Calculated properties

| crystal | space group | functional | formation enthalpy [eV per atom] | experiment |
|---|---|---|---|---|
| tetragonal sodium silver selenide (NaAgSe) | P4/nmm | PBEsol | -0.5 | - |
| cubic magnesium silicide | Fm3̄m | SevenNet-0 (machine-learned potential) | -0.1 | formation enthalpy = -67 kJ/mol |